Calculated properties

DFT-r2SCAN predicts that Cu2TiSe3 (space group C2/m, monoclinic) has a compression modulus of 55 GPa.
DFT-r2SCAN gives GeSiS4 (space group I-4, tetragonal) a compression modulus of 27 GPa.
DFT-r2SCAN predicts that A-site-ordered spinel CuInCr4S8 has a compression modulus of 92 GPa.
r²SCAN+rVV10 gives W5Se2 (space group I4/mmm, tetragonal) a compression modulus of 114 GPa.
r²SCAN+rVV10 gives BYF (space group C2/m, monoclinic) a compression modulus of 93 GPa.
DFT-r2SCAN predicts that Ti2MoAu (space group P4/mmm, tetragonal) has a compression modulus of 170 GPa.
DFT-r2SCAN gives Ca2Zr7O16 (space group R-3, rhombohedral) a compression modulus of 184 GPa.
DFT-r2SCAN gives Sm3InS6 (space group Pnnm, orthorhombic) a compression modulus of 83 GPa.
r²SCAN+rVV10 predicts that Al2SeS2 (space group Cc, monoclinic) has a compression modulus of 39 GPa.
DFT-r2SCAN gives YTi4N6 (space group Cmcm, orthorhombic) a compression modulus of 238 GPa.
Measurements on ScAl3 (Pm-3m) find a bulk modulus of 91.5 GPa (L12 ordered cubic, 298 K). r²SCAN+rVV10 predicts that L12 ScAl3 (space group Pm-3m) has a compression modulus of 95 GPa.
In experiments on GeS (alpha-SnS type, Pnma), the bulk modulus is 40.7 GPa. r²SCAN+D4 gives germanium monosulfide (space group Cmcm, orthorhombic) a compression modulus of 26 GPa.
r²SCAN+rVV10 predicts that Ge3Sb4O12 (space group I-43d, cubic) has a compression modulus of 46 GPa.
r²SCAN+rVV10 predicts that Ag2HgSe2 (space group C2/m, monoclinic) has a compression modulus of 30 GPa.
r²SCAN+rVV10 predicts that LaAuGe (space group P6_3mc, hexagonal) has a compression modulus of 90 GPa.
r²SCAN+rVV10 gives Tb(SeO3)I (space group Pnma) a compression modulus of 45 GPa.
DFT-r2SCAN gives pyrite-type RuS2 (space group Pa-3) a compression modulus of 183 GPa.
r²SCAN+rVV10 predicts that BiInO2 (space group R-3m, rhombohedral) has a compression modulus of 129 GPa.
r²SCAN+rVV10 predicts that Y7Cu2Te2 (space group Imm2) has a compression modulus of 62 GPa.
DFT-r2SCAN gives PtGa (space group P6_3/mmc, hexagonal) a compression modulus of 159 GPa.
DFT-r2SCAN gives CaZrMn4Si4 (space group P4/mmm, tetragonal) a compression modulus of 128 GPa.
DFT-r2SCAN predicts that LuZrCo4B4 (space group P4/mmm) has a compression modulus of 179 GPa.
r²SCAN+rVV10 predicts that tribarium silicate (space group I4/mcm, tetragonal) has a compression modulus of 88 GPa.
r²SCAN+rVV10 predicts that BaSr4O5 (space group R-3m) has a compression modulus of 92 GPa.